First-principles data

MoFeCo2P2 [P-62m, #189] (+3% strain applied along the [0001] axis) was studied in GGA-PBE, where its net magnetic moment equals 0.41 μB/atom.
Within r²SCAN, CdMnTi2O6 [R3, #146] (+1.5% (0001) biaxial strain) is found to have a net magnetic moment of 0.50 μB/atom.
Within GGA-PBEsol, EuScAl8 [C2/m, #12] is found to have a net magnetic moment of 0.69 μB/atom.
Within PBEsol+U, BiFe2AlO6 [R3, #146] (under +1.2% shear between [1-100] and [0001]) is found to have a net magnetic moment of 0.00 μB/atom.
Within r²SCAN, Cr3Si [Fm-3m] (remark: doubtful) is found to have a net magnetic moment of 0.50 μB/atom.
rhombohedral chromium(III) selenide was studied in GGA-PBE, where its net magnetic moment equals 1.20 μB/atom.
Hf4Zr3Mn [Pmm2, #25] (under +2.25% shear between [001] and [010]) was studied in LDA, where its net magnetic moment equals 0.42 μB/atom.
Sr2CrGeO6 [Fm-3m, #225] (at the lattice parameters of Sr2CrSnO6) was studied in GGA-PBEsol, where its net magnetic moment equals 0.20 μB/atom.
Within GGA-PBEsol, TiVO3 [R3c, #161] (at the lattice parameters of CrVO3) is found to have a net magnetic moment of 0.26 μB/atom.
Fe2CoPd [P4/mmm, #123] (+1.6% strain applied along the [100] axis) was studied in r²SCAN, where its net magnetic moment equals 2.10 μB/atom.
Within GGA-PBE, Fe5B2Si [I4/mcm] is found to have a net magnetic moment of 1.11 μB/atom. Experimentally, it has a net moment of 1.13 μB/atom (at 5 K, from the magnetisation in 5 T, on a polycrystal).
Within rSCAN, Li3MoF6 [Fm-3m, #225] (at p = 15 GPa) is found to have a net magnetic moment of 0.30 μB/atom.
Gd2TiN3 [Immm, #71] ((100) in-plane biaxial strain of +2%, no out-of-plane cell relaxation) was studied in GGA-PBEsol, where its net magnetic moment equals 2.31 μB/atom.
Within HSE03, MnNiC2O6 [R-3, #148] is found to have a net magnetic moment of 0.30 μB/atom.
Within LAK, PrFe2GaPb [I4mm] (remark: not the ground state; 4f moments left out) is found to have a net magnetic moment of 0.96 μB/atom.
Within GGA-PBEsol, a free-standing 2D crystal of vanadium(III) chloride (biaxial strain ε_∥ = +1.5%) is found to have a net magnetic moment of 0.50 μB/atom.
Within r2SCAN+rVV10, MnNbI6 [P-31m, #162] is found to have a net magnetic moment of 0.50 μB/atom.
Within AM05, IrCo3 [Pm-3m, #221] is found to have a net magnetic moment of 0.96 μB/atom.
Within r²SCAN, BaB2VO6 [R-3] is found to have a net magnetic moment of 0.10 μB/atom.
Pd4Ni3 [R-3m, #166] (+3% (0001) biaxial strain) was studied in r2SCAN+rVV10, where its net magnetic moment equals 0.56 μB/atom.
ScMn6Ge6 [P6/mmm, #191] was studied in GGA-PBE, where its net magnetic moment equals 0.89 μB/atom.
Hf2WVO8 [Cmmm] (+2% biaxial strain in the (100) plane) was studied in HSE06, where its net magnetic moment equals 0.25 μB/atom.
Na11Li3Ni2O9 [P1, #1] was studied in r²SCAN, where its net magnetic moment equals 0.16 μB/atom.
Within LDA, HfVNb2N4 [P2/m, #10] (at the lattice parameters of HfTaNb2N4) is found to have a net magnetic moment of 0.05 μB/atom.
Within GGA-PBEsol, MnFeNi6 [Pmm2, #25] is found to have a net magnetic moment of 1.14 μB/atom.
Within PBE+D3(BJ), NbMo2ReS8 [P-6m2, #187] (+0.8% (0001) biaxial strain) is found to have a net magnetic moment of 0.04 μB/atom.
ordered Ta0.5Nb0.5Co2 [P-3m1, #164] (+2% (0001) biaxial strain) was studied in GGA-PBE, where its net magnetic moment equals 0.40 μB/atom.
Within GGA-PBEsol, Ca2FeO2Cl2 [I4/mmm, #139] is found to have a net magnetic moment of 0.46 μB/atom.
MnHgTe2 [R3m, #160] was studied in LDA (remark: not the ground state), where its net magnetic moment equals 1.23 μB/atom.
Within GGA-PBEsol, Bi2FeAlO6 [R3, #146] (uniaxially strained by -1.5% along [0001], zero transverse strain) (remark: not the ground state) is found to have a net magnetic moment of 0.50 μB/atom.
IrMn [P4/mmm] (-3% uniaxial strain along [110]) was studied in GGA-PBEsol (remark: doubtful), where its net magnetic moment equals 0.47 μB/atom.
TaCrN2 [P3m1] was studied in GGA-PBE, where its net magnetic moment equals 0.34 μB/atom.